First-principles data

| crystal | symmetry | system | experimental value | theory | volume [Å³/atom] |
|---|---|---|---|---|---|
| Ba1 O4 Rb2 | I4̄2d | - | - | r²SCAN | 21.5 |
| Au1 K2 Sb1 | Cmcm | - | - | HSE | 34.6 |
| Au2 Ca6 Pb1 | Immm | - | - | r²SCAN | 30.7 |
| SO₂Cl₂ (sulfuryl chloride) | Fdd2 | - | - | r2SCAN+D4 | 21.3 |
| NbON | Pmmn | - | NbON (P21/c): volume 10.65 Å³/atom (diffraction) | r2SCAN+rVV10 | 11.9 |
| Ag3 Co2 F7 | Cm | - | - | r2SCAN+U | 13.0 |
| ScRhGe2 | Pnma | - | - | r²SCAN | 16.6 |
| W5P4 | I4/m | - | - | GGA-PBE | 15.9 |
| F6 Mn1 Na1 Rb2 | I4/mmm | - | volume 15.15 Å³/atom (diffraction) | r2SCAN+U | 15.0 |
| CrCl₃ (chromium(III) chloride) | P6₃/mcm | - | CrCl3 (P3212): volume 22.60 Å³/atom (diffraction) | r²SCAN | 25.4 |
| Be1 Na1 P1 | Pnma | - | - | r2SCAN+rVV10 | 14.6 |
| Al2 O13 Ta4 | C2/m | - | - | GGA-PBE | 12.9 |
| Li2ZnB2 | R-3m | - | - | r²SCAN | 11.9 |
| MnCrO₄ (manganese chromate) | Cmcm | - | volume 12.84 Å³/atom (298 K, diffraction) | r²SCAN | 12.2 |
| Al1 Cl6 In1 Sn1 | Pc | - | - | r²SCAN | 33.3 |
| Na3Ti4F18 | R-3 | - | - | r²SCAN | 17.5 |
| Co1 Ge2 O6 Rb1 | Cmcm | - | - | r2SCAN+rVV10 | 14.0 |
| F6 Ni1 Ti1 | R3̄ | - | - | r2SCAN+U+rVV10 | 11.9 |
| Ga1 Lu3 N1 | Pm3̄m | - | - | GGA-PBE | 19.6 |
| Pa3Mn2 | P-1 | - | - | r²SCAN | 19.9 |
| Cr2 F6 K1 | Fm3̄m | - | - | r²SCAN | 13.9 |
| Gd1 Pb1 Pt1 | P6̄2m | - | - | r²SCAN | 23.1 |
| Ge1 Lu1 Zn1 | P6₃/mmc | - | - | r²SCAN | 19.0 |
| N2 Ni1 W1 | P6₃/mmc | non-spin-polarized | - | r²SCAN | 9.3 |